| Formula | Symmetry | System | Theory | Remark | Volume per atom [Å³/atom] | expt. |
|---|---|---|---|---|---|---|
| ordered PbSe$_{0.5}$S$_{0.5}$ | P4/mmm | 3/3 superlattice | LDA | - | 25.8 | - |
| MgCdSe2 | I-42d | - | BLYP | - | 29.4 | - |
| ordered Ca$_2$Pt$_2$Zn$_{0.5}$Cd$_{0.5}$ | Pmmn | 2/2 superlattice | PET-OMAD-S (machine-learned potential) | - | 21.1 | - |
| HfZrZnN | C2/m | 2/2 superlattice | r²SCAN | - | 15.3 | - |
| Hf$_2$CoNi | Amm2 | - | GGA-PBEsol | - | 15.4 | - |
| TaAl$_2$ | Pnma | - | r²SCAN | - | 16.0 | - |
| TiTaNbCo | F-43m | - | r²SCAN | - | 15.3 | - |
| Ta$_4$W$_2$TiAl | P4/mmm | 1/1 superlattice | HSE | - | 17.0 | - |
| ordered Pb$_2$CdSe$_{1.5}$S$_{1.5}$ | Pmmm | 1/1 superlattice | r²SCAN | - | 26.0 | - |
| CsCl-type MgLi | - | - | HSE | - | 20.2 | - |
| YScTi$_4$Co$_2$ | P-1 | 2/2 superlattice | r²SCAN | - | 17.8 | - |
| MgCdScN | P2/m | 1 + 1 superlattice | r2SCAN+D3(BJ) | - | 17.7 | - |
| WMnO4 | Cmcm | - | r²SCAN | not the ground state | 14.1 | WMnO4 (P2/c): volume = 11.58 Å³/atom (diffraction) |
| CdZn$_5$Se$_3$S$_3$ | R3 | 2/2 superlattice | PET-OMAD-S (machine-learned potential) | - | 21.6 | - |
| AgAuIn$_4$ | P-3m1 | 4/4 superlattice | GGA-PBEsol | - | 22.0 | - |
| V$_6$MoFe | Pm-3 | - | MACE-MPA-0 (machine-learned potential) | - | 13.1 | - |
| ordered Ga$_{0.5}$Al$_{0.5}$P$_{0.25}$As$_{0.75}$ | Pmm2 | - | GGA-PBEsol | - | 22.1 | - |
| LuVCo4 | F-43m | - | r²SCAN | doubtful | 13.6 | - |
| Ti4Mn3Rh | P4/mmm | - | OFR2 | - | 13.2 | - |
| Ca4Pt4AlCd | Pmmm | 1 + 1 superlattice | PET-OMAD-S (machine-learned potential) | - | 21.3 | - |
| PNBrCl | Cm | 1/1 superlattice | r2SCAN+D3(BJ) | - | 25.0 | - |
| L12 TaRh$_3$ | Pm-3m | - | GGA-PBEsol | - | 14.2 | volume = 14.38 Å³/atom (diffraction) |
| Zr2Sn2S4Se3Te | P3m1 | 2 + 2 superlattice | r2SCAN+D3(BJ) | - | 25.0 | - |
| Co$_4$NiAg | Amm2 | - | GGA-PBEsol | - | 11.4 | - |